Computed values

ordered Sc2Se2.5S0.5 in C2/m, (201) face; r2SCAN+rVV10; surface energy σ: 0.6 J/m2
K2SnSe3 in P-1; HSE06+D3; total magnetic moment per atom: 0.0 μB/atom
ordered Sr0.25Ca0.75O in Pm-3m; HSE; calculated direct band gap: 5.02 eV; calculated fundamental gap including spin–orbit effects: 4.98 eV
CaCd2P2 in P-3m1; r²SCAN; volume per atom: 22 Å3/atom [lab value: volume = 22.28 Å³/atom (diffraction)]